Computed values

crystal	symmetry	method	estimated E_em (Ce³⁺, 5d→4f) [eV]
orthorhombic CaLu2O4	Pnma, #62	an estimate of Ce³⁺'s light (r2SCAN+U ΔSCF and a learned potential's force constants, scaled to measurement)	2.49
monoclinic SrSeO3 (strontium selenite)	P2_1/m, #11	an estimate of Ce³⁺'s light (r2SCAN+U ΔSCF and a learned potential's force constants, scaled to measurement)	3.47
hexagonal GdCl3 (gadolinium chloride)	P6_3/m, #176	an estimate of Ce³⁺'s light (r2SCAN+U ΔSCF and a learned potential's force constants, scaled to measurement)	3.83
NaYSe2	R-3m	an estimate of Ce³⁺'s light (PBEsol ΔSCF and a learned potential's force constants, scaled to measurement)	2.51
Gd2O2(CN2)	P-3m1	an estimate of Ce³⁺'s light (PBEsol ΔSCF and a learned potential's force constants, scaled to measurement)	3.03
Lu2Si2O7	P43212	an estimate of Ce³⁺'s light (r2SCAN+U ΔSCF and a learned potential's force constants, scaled to measurement)	3.04
rhombohedral SrSiF6 (strontium hexafluorosilicate)	R-3m, #166	an estimate of Ce³⁺'s light (r2SCAN+U ΔSCF and a learned potential's force constants, scaled to measurement)	4.93
orthorhombic BaGaLaO4	P2_12_12_1, #19	an estimate of Ce³⁺'s light (PBEsol ΔSCF and a learned potential's force constants, scaled to measurement)	2.95
monoclinic La2SiO5 (lanthanum oxyorthosilicate)	P2_1/c, #14	an estimate of Ce³⁺'s light (r2SCAN+U ΔSCF and a learned potential's force constants, scaled to measurement)	3.28
rhombohedral ordered Sr0.8Ca0.2O	R-3m, #166	an estimate of Ce³⁺'s light (r2SCAN+U ΔSCF and a learned potential's force constants, scaled to measurement)	1.91
tetragonal Li2S4SiSr	I-42m, #121	an estimate of Ce³⁺'s light (r2SCAN+U ΔSCF and a learned potential's force constants, scaled to measurement)	3.11
N-melilite (N4O3Si3Y2)	-	an estimate of Ce³⁺'s light (r2SCAN+U ΔSCF and a learned potential's force constants, scaled to measurement)	2.60
cubic Ba2CaO6Te	Fm-3m, #225	an estimate of Ce³⁺'s light (r2SCAN+U ΔSCF and a learned potential's force constants, scaled to measurement)	3.09
Sr2OI2	Ibam	an estimate of Ce³⁺'s light (r2SCAN+U ΔSCF and a learned potential's force constants, scaled to measurement)	2.69
orthorhombic LiO4SiY	Pnma, #62	an estimate of Ce³⁺'s light (PBEsol ΔSCF and a learned potential's force constants, scaled to measurement)	3.37
La2SiO4Se	Pbcm	an estimate of Ce³⁺'s light (r2SCAN+U ΔSCF and a learned potential's force constants, scaled to measurement)	3.41